Ta2NbN3 (space group P-6), biaxially strained by +1% in the (10-10) plane | GGA-PBEsol | lattice constant c: 2.925 Å | density: 12.07 g/cm³ | mean distance to the nearest neighbour: 2.078 Å | shortest distance from N to its first shell of neighbours: 2.031 Å | longest distance from N to its first shell of neighbours: 2.183 Å | strain normal to the (10-10) plane: -0.715 %
ordered Mo0.5W0.5N (space group P3m1), biaxially strained by -0.5% in the (10-10) plane | GGA-PBE | lattice constant c: 22.83 Å | density: 12.69 g/cm³ | mean distance to the nearest neighbour: 2.173 Å | shortest distance from N to its first shell of neighbours: 2.165 Å | longest distance from N to its first shell of neighbours: 2.197 Å | strain normal to the (10-10) plane: 0.364 %
NaFeHf2O6 (space group Amm2) | r²SCAN (remark: not the ground state; doubtful) | lattice constant c: 6.061 Å
FeNiO2 (space group C2/m) | GGA-PBE (remark: doubtful) | lattice constant c: 5.157 Å | mean distance to the nearest neighbour: 2.095 Å | shortest distance from O to its first shell of neighbours: 2.090 Å
BiAlO3 (space group R3m), +1.5% [11-20] uniaxial strain | GGA-PBE | lattice constant c: 6.786 Å | density: 8.147 g/cm³ | mean distance to the nearest neighbour: 1.956 Å | shortest distance from Bi to its first shell of neighbours: 2.265 Å | longest distance from Bi to its first shell of neighbours: 2.300 Å | mean transverse strain: -0.333 %; vs experimental value: unstrained BiAlO3 (perovskite, R3c): density = 8.201 g/cm³ (from unit-cell volume)
Sn2GeSeTe2 (space group P-3m1), biaxially strained by -1.5% in the (10-10) plane | GGA-PBE | lattice constant c: 10.49 Å | density: 6.256 g/cm³ | mean distance to the nearest neighbour: 3.002 Å | shortest distance from Sn to its first shell of neighbours: 3.007 Å | longest distance from Sn to its first shell of neighbours: 3.157 Å | strain normal to the (10-10) plane: 1.146 %
ordered CeTe0.5S0.5 (space group P4/mmm), biaxially strained by +0.5% in the (100) plane | GGA-PBEsol | lattice constant c: 5.995 Å | density: 6.858 g/cm³ | mean distance to the nearest neighbour: 2.980 Å | shortest distance from S to its first shell of neighbours: 2.980 Å | longest distance from S to its first shell of neighbours: 2.998 Å | strain normal to the (100) plane: -0.376 %
CrNbS2O10 (space group P4), +3% [100] uniaxial strain | GGA-PBEsol | lattice constant c: 3.807 Å | density: 3.775 g/cm³ | mean distance to the nearest neighbour: 1.581 Å | shortest distance from Nb to its first shell of neighbours: 1.895 Å | longest distance from Nb to its first shell of neighbours: 2.082 Å | mean transverse strain: -0.292 %
Fe2Pt3Ni3 (space group P4mm), +2% [001] uniaxial strain | GGA-PBEsol | lattice constant c: 7.335 Å | shortest distance from Fe to its first shell of neighbours: 2.472 Å | longest distance from Fe to its first shell of neighbours: 2.770 Å
ordered In1.5Al0.5O3 (space group R3), biaxially strained by -1.2% in the (10-10) plane | GGA-PBE | lattice constant c: 14.09 Å | density: 6.577 g/cm³ | mean distance to the nearest neighbour: 2.004 Å | shortest distance from O to its first shell of neighbours: 1.913 Å | longest distance from O to its first shell of neighbours: 2.319 Å | strain normal to the (10-10) plane: 1.006 %
NaHF2 (space group R-3m) | GGA-PBEsol | lattice constant c: 13.77 Å | density: 2.160 g/cm³ | mean distance to the nearest neighbour: 1.435 Å; vs experimental value: a = 3.468, c = 13.76 Å (298 K, X-ray powder diffraction with a tungsten internal standard), density = 2.14 g/cm³
InAl5Sb6 (space group P31m), biaxially strained by -1.2% in the (10-10) plane | GGA-PBE | lattice constant c: 7.219 Å | density: 4.426 g/cm³ | mean distance to the nearest neighbour: 2.689 Å | shortest distance from Al to its first shell of neighbours: 2.662 Å | longest distance from Al to its first shell of neighbours: 2.705 Å | strain normal to the (10-10) plane: 0.810 %